HSE06 gives PtTe2 in P-3m1 (-0.5% uniaxial strain along [11-20]) a volume of 25.2 Å³/atom. Experiment gives unstrained PtTe2 (P-3m1) a volume of 24.43 Å³/atom (diffraction).
MS1 gives Zr3ZnN in Pm-3m (lattice fixed to that of Ti3ZnN) a density of states within about 0.2 eV of the Fermi level of 0.424 states/eV per atom.